Simulation summary

- MnRu<sub>2</sub>Sn (space group Fm-3m, cubic): HISS (remark: not the ground state) volume 15.0 Å³ per atom
- BaAgSO (space group Pmmm, orthorhombic): GGA-PBEsol volume 21.3 Å³ per atom
- FeGa<sub>2</sub> (space group Pmmm, orthorhombic): GGA-PBEsol volume 14.8 Å³ per atom
- HfTi<sub>2</sub>S<sub>5</sub>Se (space group P3m1, trigonal): HSE06+D3(BJ) volume 19.3 Å³ per atom
- ZnO, -3% biaxial strain in the (10-10) plane: PET-OMAD-S (machine-learned potential) volume 11.5 Å³ per atom; vs measured: unstrained ZnO (P63mc): volume 11.90 Å³/atom (298 K, diffraction)
- Ca<sub>2</sub>Ti<sub>2</sub>SnO<sub>8</sub> (space group C2/m, monoclinic): GGA-PBEsol volume 12.8 Å³ per atom
- YHS2 (space group Pmn21): rVV10 volume 21.6 Å³ per atom
- TiIrGe (space group F-43m, cubic): HSE volume 17.2 Å³ per atom
- ZnAlAsO (space group Pca2<sub>1</sub>, orthorhombic): r2SCAN+D3(BJ) volume 16.2 Å³ per atom
- Fr2Na3I5 (space group C2/m): HSE volume 45.5 Å³ per atom
- Zn<sub>3</sub>S<sub>2</sub>Te (space group I-4m2, tetragonal), +2.4% biaxial strain in the (001) plane: LDA volume 21.4 Å³ per atom
- SnSiO<sub>4</sub> (space group Cmmm, orthorhombic), at 5 GPa: HSE volume 9.6 Å³ per atom
- AuCuGa2O4 (space group P-6m2), at 4 GPa: MACE-MPA-0 (machine-learned potential) volume 11.7 Å³ per atom
- LaYO<sub>3</sub> (space group R-3, rhombohedral): LDA volume 15.3 Å³ per atom
- BP (space group P-6m2, hexagonal), -3% uniaxial strain along [1-100]: GFN1-xTB (tight binding) volume 15.6 Å³ per atom; vs measured: unstrained BP (F-43m): volume 11.77 Å³/atom (diffraction)
- In<sub>2</sub>Ga<sub>2</sub>STe<sub>3</sub> (space group Pm, monoclinic): rVV10 volume 32.0 Å³ per atom
- CsRb2KH4 (space group Cmmm): HSEsol volume 26.1 Å³ per atom
- Hg<sub>3</sub>ZnS<sub>3</sub>Te (space group R3m, rhombohedral): r2SCAN+D3(BJ)-ATM volume 26.1 Å³ per atom
- La2GaAl2Sn (space group Amm2): HISS volume 25.5 Å³ per atom
- ZrTiSnS<sub>6</sub> (space group P3m1, trigonal): HSE06+D3(BJ) volume 20.4 Å³ per atom
- NaLi3Be2S4 (space group Cm), at 2 GPa: GGA-PBEsol volume 14.8 Å³ per atom
- In<sub>2</sub>Al<sub>2</sub>N<sub>3</sub>As (space group Pm, monoclinic): r²SCAN volume 15.3 Å³ per atom
- VTaGe<sub>4</sub> (space group C2/m, monoclinic), at 10 GPa: PET-MAD-S 1.6 (machine-learned potential) volume 14.3 Å³ per atom
- Cu<sub>2</sub>TeI<sub>2</sub>Br<sub>4</sub> (space group P-1, triclinic): PET-OMat-S+D3(BJ) (machine-learned potential) volume 29.7 Å³ per atom
- InGaAsP (space group P-4m2), -1.5% uniaxial strain along [001]: HISS volume 23.6 Å³ per atom
- Al<sub>4</sub>S<sub>4</sub>TeSe (space group Imm2, orthorhombic): r²SCAN volume 25.2 Å³ per atom
- TiSnPtS<sub>6</sub> (space group R3, rhombohedral), -1.2% biaxial strain in the (0001) plane: LDA volume 19.4 Å³ per atom
- AgAl<sub>7</sub> (space group P2/m, monoclinic): EAM (force field) volume 16.6 Å³ per atom
- Ag3NbS4 (space group P-43m): vdW-DF volume 29.1 Å³ per atom
- Ga4As3P (space group Amm2): HSE volume 23.5 Å³ per atom
- TiNiGa (space group I4mm): optPBE-vdW volume 14.0 Å³ per atom; vs measured: TiNiGa (P-62m): volume 14.08 Å³/atom (diffraction)
- Na<sub>2</sub>ZnSiSe<sub>4</sub> (space group I-4, tetragonal): GGA-PBEsol volume 25.1 Å³ per atom